DFT results

According to PBEsol, a (0 1 0)-oriented monoclinic HfO2 surface (P21/c) (film thickness 7.7 Å) has a calculated lowest direct bandgap of 1.938 eV. In the lab, bulk HfO2 (monoclinic, P21/c) shows a smallest direct gap of 5.61 eV (powder, 300 K, diffuse reflectance).